Calculated properties

Crystal; Space group; System; Theory; Result; measured
Mn2Sr3As2F4; R-3m; -; r2SCAN meta-GGA; "calculated density 4.65 g/cm^3; cohesive energy Ec 4.62 eV/atom"; -
AuTlTe; P63/mmc; -; r2SCAN+rVV10; "calculated density 10.03 g/cm^3; energy relative to competing phases 18 meV/atom; cohesive energy Ec 3.08 eV/atom; electronic density of states at the Fermi level N(EF) 0.03 per eV per atom"; -
AuCs3Te; P4/nmm; -; DFT (PBE); net magnetic moment μ 0.00 μ_B/atom; -
ThSi2-type USi2; -; -; r2SCAN meta-GGA; volume per atom 18.7 Å3/atom; volume = 18.14 Å³/atom (diffraction)
Cr2FeN4; Fd-3m; -; r2SCAN meta-GGA; "site magnetic moment (max.) 3.09 μB; μ_0M_s 1.35 T; absolute spin polarisation at the Fermi level 88 %; energy by which FM order is favored over the best competing order 23 meV per magnetic atom"; -
SnPdF8; C2; -; r2SCAN meta-GGA; "calculated density 4.89 g/cm^3; energy relative to competing phases 35 meV/atom; cohesive energy Ec 3.40 eV/atom"; -
AlSi2P5; Cc; -; r2SCAN meta-GGA; "calculated density 2.92 g/cm^3; energy relative to competing phases 46 meV/atom; cohesive energy Ec 3.99 eV/atom; electronic density of states at the Fermi level N(EF) 0.05 per eV per atom"; -
CsPo; P-62m; -; r2SCAN+rVV10; computed smallest valence-to-conduction band separation at the same k-point 0.74 eV; -
AlZnNi2; Fm-3m; -; DFT (PBE); B0 154 GPa; -
Si4As2S11; Cm; -; r2SCAN meta-GGA; "calculated density 1.88 g/cm^3; energy relative to competing phases 47 meV/atom; cohesive energy Ec 3.89 eV/atom"; -
Dy2WOsB4; Pmn21; -; DFT (PBE); "calculated density 12.03 g/cm^3; energy relative to competing phases 44 meV/atom; electronic density of states at the Fermi level N(EF) 0.20 per eV per atom"; -
TiFeCsO4; F-43m; -; r2SCAN meta-GGA; formation energy from the elements -2.45 eV/atom; -
O3-NaTiO2; R-3m; -; r2SCAN+rVV10; formation energy from the elements -2.75 eV/atom; -
Mn3K4F12; I4/mmm; -; DFT (PBE); computed E_gap 0.22 eV; -
NiCr3As4; Pmma; -; DFT (PBE); "site magnetic moment (max.) 2.23 μB; μ_0M_s 0.00 T; absolute spin polarisation at the Fermi level 0.0 %; energy by which FM order is favored over the best competing order -61 meV per magnetic atom"; -
Ti3Co3BeSi2; P-62m; -; DFT (PBE); net magnetic moment μ 0.15 μ_B/atom; -
Sr3TcN3; P63/m; double counting: fixed, kelvin: 600; PBEsol+DMFT at 600 K with a fixed double counting, paramagnetic; "gap in the paramagnetic DMFT spectral function 0.0 eV; maximum persistent local magnetic moment along one axis in the paramagnetic state (DMFT) 0.9 μB; largest unscreened (instantaneous) local moment along one axis within DMFT 1.84 μB"; -
SrCaS2; R-3m; -; DFT (PBE); net magnetic moment μ 0.00 μ_B/atom; -
Rb5AgO5C; Pmm2; -; r2SCAN meta-GGA; "calculated density 3.54 g/cm^3; energy relative to competing phases 39 meV/atom; cohesive energy Ec 3.78 eV/atom"; -
CrNbF6; I4/mmm; -; r2SCAN+U; net magnetic moment μ 0.00 μ_B/atom; -
monoclinic SnCu2S3; -; -; HSE06 hybrid DFT; computed E_gap 0.58 eV; -
CdCaNa2Sb2; Pmc21; -; r2SCAN meta-GGA; volume per atom 28.0 Å3/atom; -
ReNaO4; P4/nbm; -; r2SCAN meta-GGA; "calculated density 5.42 g/cm^3; energy relative to competing phases 45 meV/atom; cohesive energy Ec 5.27 eV/atom"; ReNaO4 (I41/a): density = 5.39 g/cm³ (298 K)
HfLu2N3Cl; P-6m2; -; HSE06 hybrid DFT; computed E_gap 2.29 eV; -
AcYO2Cl2; Imma; -; r2SCAN meta-GGA; volume per atom 19.7 Å3/atom; -
OsMn2K3H9; P63/mmc; -; r2SCAN+rVV10; "site magnetic moment (max.) 3.64 μB; μ_0M_s 0.00 T; energy by which FM order is favored over the best competing order -143 meV per magnetic atom"; -
MoBe2ZnN4; Pc; -; HSE06 hybrid DFT; computed smallest valence-to-conduction band separation at the same k-point 3.21 eV; -
Li4FeN2; Immm; -; r2SCAN meta-GGA; volume per atom 12.4 Å3/atom; -
TaCrBa2O6; Fm-3m; -; r2SCAN+U; volume per atom 13.1 Å3/atom; -
LaTiO2N; Ima2; -; HSE06 hybrid DFT; formation energy from the elements -2.84 eV/atom; -
PbSn2Br2F4; C2/m; -; vdW-DF-cx; formation energy from the elements -1.83 eV/atom; -
Ge5Sb4I10; P-3m1; -; r2SCAN+rVV10; "calculated density 5.28 g/cm^3; energy relative to competing phases 27 meV/atom; cohesive energy Ec 2.65 eV/atom"; -